Calculations on ordered Hf0.5Ti0.5O2 (space group I-4m2, #119) (at 10 GPa) with DFT-PBEsol yield an average high-frequency dielectric constant of 5.408, a static refractive index n(0) averaged over directions of 2.325 and an optical anisotropy Δn (n_e − n_o) of -0.157. In the lab, Hf0.5Ti0.5O2 (orthorhombic, Pbcn) shows a refractive index of 2.08 (film, at 550 nm, as deposited, XPS Hf:Ti 0.48:0.52).

Calculations on ordered Hf0.5Zr0.5S2 (space group P2/m, #10) (+6.75% shear strain between [010] and [100]) with PBE+D3(BJ) (remark: doubtful) yield an average high-frequency dielectric constant of 9.681 and a static refractive index n(0) averaged over directions of 3.111.

Calculations on ordered Ge0.5Sn0.5O2 (space group Cmmm, #65) with DFT-PBE (remark: doubtful) yield an average high-frequency dielectric constant of 4.915 and a static refractive index n(0) averaged over directions of 2.217.

With PBE+D3(BJ), we obtain for ordered Mg0.5Zn0.5O (space group P3m1, #156) an average high-frequency dielectric constant of 3.773 and a static refractive index n(0) averaged over directions of 1.942.

Calculations on HgBe3S3Se (space group P3m1, #156) with DFT-PBEsol (remark: doubtful) yield an average high-frequency dielectric constant of 6.649 and a static refractive index n(0) averaged over directions of 2.579.

Calculations on ordered In0.5Al0.5N (space group I-42d, #122) (+3.6% biaxial strain in the (001) plane) with DFT-PBEsol (remark: doubtful) yield an average high-frequency dielectric constant of 6.418 and a static refractive index n(0) averaged over directions of 2.533.

Calculations on ZnSiN2 (space group R3m, #160) with DFT-PBE (remark: doubtful) yield an average high-frequency dielectric constant of 6.368.

Calculations on InAl2N3 (space group P3m1, #156) (-4.5% biaxial strain in the (0001) plane) with DFT-PBEsol (remark: doubtful) yield an average high-frequency dielectric constant of 5.911.

With DFT-PBEsol, we obtain for K2S3 (space group Cmc2_1, #36) (-3% biaxial strain in the (001) plane) (remark: doubtful) an average high-frequency dielectric constant of 4.640 and a static refractive index n(0) averaged over directions of 2.154.

Calculations on Al2GeSiO7 (space group Cm, #8) with DFT-r2SCAN yield an average high-frequency dielectric constant of 3.000 and a static refractive index n(0) averaged over directions of 1.732.

Calculations on NbSe2Br2 (space group C2/m, #12) with PBE+D3(BJ) (remark: doubtful) yield an average high-frequency dielectric constant of 7.397 and a static refractive index n(0) averaged over directions of 2.720.

With r2SCAN+D3(BJ), we obtain for ordered SnS1.5Se0.5 (space group P3m1, #156) (at 1.5 GPa) (remark: doubtful) an average high-frequency dielectric constant of 8.707.

With DFT-PBEsol, we obtain for chalcopyrite MgSiAs2 (space group I-42d, #122) (remark: doubtful) an average high-frequency dielectric constant of 10.29 and a static refractive index n(0) averaged over directions of 3.208.

With DFT-r2SCAN, we obtain for ordered GaP0.5As0.5 (space group Pmn2_1, #31) (+2% biaxial strain in the (001) plane, other dimensions held) (remark: doubtful) an average high-frequency dielectric constant of 10.80 and a static refractive index n(0) averaged over directions of 3.286.

With DFT-PBEsol, we obtain for K2PtC2 (space group P-3m1, #164) (remark: doubtful) an average high-frequency dielectric constant of 9.534 and a static refractive index n(0) averaged over directions of 3.088.

Calculations on vacancy-ordered double perovskite Rb2SnBr6 (space group Fm-3m, #225) with DFT-PBEsol (remark: doubtful) yield an average high-frequency dielectric constant of 3.645 and a static refractive index n(0) averaged over directions of 1.909.

With DFT-PBE, we obtain for BaCd2P2 (space group P-3m1, #164) (+1% biaxial strain in the (11-20) plane, other dimensions held) (remark: doubtful) an average high-frequency dielectric constant of 12.58 and a static refractive index n(0) averaged over directions of 3.547.

Calculations on elpasolite Cs2LiYCl6 (space group Fm-3m) with RPBE yield an average high-frequency dielectric constant of 2.963, a static refractive index n(0) averaged over directions of 1.721 and an optical anisotropy Δn (n_e − n_o) of 0.000. In experiments on it, the refractive index is 1.81 (at 305 nm).

Calculations on RbAu (space group Pm-3m, #221) (+0.75% biaxial strain in the (001) plane) with DFT-r2SCAN yield an average high-frequency dielectric constant of 4.936.

Calculations on GaBN2 (space group R3m, #160) with DFT (LDA) yield an average high-frequency dielectric constant of 5.390, a static refractive index n(0) averaged over directions of 2.322 and an optical anisotropy Δn (n_e − n_o) of 0.056.

With PBE+D3(BJ), we obtain for HfPtS2Se2 (space group Pm) (remark: doubtful) an average high-frequency dielectric constant of 15.24 and a static refractive index n(0) averaged over directions of 3.904.

With AM05, we obtain for ordered HfSn0.5Si0.5O4 (space group I-4m2, #119) (+4.5% biaxial strain in the (100) plane) an average high-frequency dielectric constant of 4.344 and a static refractive index n(0) averaged over directions of 2.084.

With PBE+D3(BJ), we obtain for BiTeCl (space group P6_3mc, #186) (+1.6% biaxial strain in the (0001) plane, other dimensions held) (remark: doubtful) an average high-frequency dielectric constant of 9.212 and a static refractive index n(0) averaged over directions of 3.035.

Calculations on BaTiO3 (space group Amm2, #38) (at 2.5 GPa) with DFT (LDA) yield an average high-frequency dielectric constant of 6.306 and a static refractive index n(0) averaged over directions of 2.511. Measurements on BaTiO3 (orthorhombic, Amm2) at ambient pressure find a refractive index of 2.395 (at 589 nm, least principal value). Measurements on BaTiO3 (tetragonal perovskite, P4mm) at ambient pressure find an electronic permittivity of 5.3 (single crystal, ellipsometry).

Calculations on NaSnP (space group P6_3mc, #186) (+3% biaxial strain in the (10-10) plane) with DFT-PBE (remark: doubtful) yield an average high-frequency dielectric constant of 10.62 and a static refractive index n(0) averaged over directions of 3.259.

With DFT-PBE, we obtain for AlSb (space group F-43m, #216) (+3% uniaxial strain along [001], other dimensions held) (remark: doubtful) an average high-frequency dielectric constant of 12.10. In the lab, unstrained AlSb (cubic, F-43m) shows an electronic permittivity of 10.2.

With PBE+D3(BJ), we obtain for B1 CsI (+3% biaxial strain in the (111) plane) an average high-frequency dielectric constant of 2.821, a static refractive index n(0) averaged over directions of 1.680 and an optical anisotropy Δn (n_e − n_o) of -0.015. Experimentally, unstrained CsI (CsCl type, Pm-3m) has an electronic permittivity of 3 (infrared reflectivity oscillator fit). Experimentally, unstrained CsI (Pm-3m) has a refractive index of 1.74 (mid-IR optics).

Calculations on SnS2 (space group Fd-3m, #227) with DFT-PBEsol (remark: doubtful) yield an average high-frequency dielectric constant of 7.324 and a static refractive index n(0) averaged over directions of 2.706. When SnS2 (P-3m1) is measured, the electronic permittivity is 5.7 (along c, infrared reflectivity) and the refractive index is 2.16 (at 589 nm, least principal value).

Calculations on K2TaBiO6 (space group Fm-3m, #225) with DFT-PBEsol (remark: doubtful) yield an average high-frequency dielectric constant of 5.921 and a static refractive index n(0) averaged over directions of 2.433.

With DFT (LDA), we obtain for HgF2 (space group Fm-3m) (remark: doubtful) an average high-frequency dielectric constant of 3.955 and a static refractive index n(0) averaged over directions of 1.989.

With DFT-r2SCAN, we obtain for ZrSi2N4 (space group R3m, #160) an average high-frequency dielectric constant of 7.082, a static refractive index n(0) averaged over directions of 2.661 and an optical anisotropy Δn (n_e − n_o) of 0.243.

Calculations on ZnTe (space group F-43m) (-1.5% uniaxial strain along [110]) with DFT-PBE (remark: doubtful) yield an average high-frequency dielectric constant of 9.097. In experiments on unstrained ZnTe (F-43m), the electronic permittivity is 7.28.